Formula & Space group & Method & Volume [Å³/atom] & experiment \\
\hline
CaY₂Pd & Cmcm & r2SCAN & 29.1 & - \\
ZrGa₂Al & I4̄m2 & r2SCAN & 17.3 & - \\
Mg₆MoH₁₂ & R3̄ & r2SCAN+rVV10 & 9.0 & - \\
L12 La3In & Pm-3m & r2SCAN+rVV10 & 32.0 & volume 32.88 Å³/atom (diffraction) \\
Sn₂TeO₇ & P2₁2₁2 & r2SCAN+rVV10 & 11.6 & - \\
CsSrF₃ & R3̄c & r2SCAN & 21.4 & - \\
DyNiB12 & F-43m & r2SCAN & 7.9 & - \\
Eu₂O₂Br & I4/mmm & r2SCAN & 21.1 & - \\
DyMnSi & Pnma & r2SCAN & 19.0 & - \\
NaSbF₆ & R3̄ & r2SCAN & 15.2 & NaSbF6 (Fm-3m): volume 17.13 Å³/atom (diffraction) \\
CeHfN₂ & R3̄m & HSE06 & 13.8 & - \\
Cu₂Re₃Se₆ & C2/c & r2SCAN & 22.9 & - \\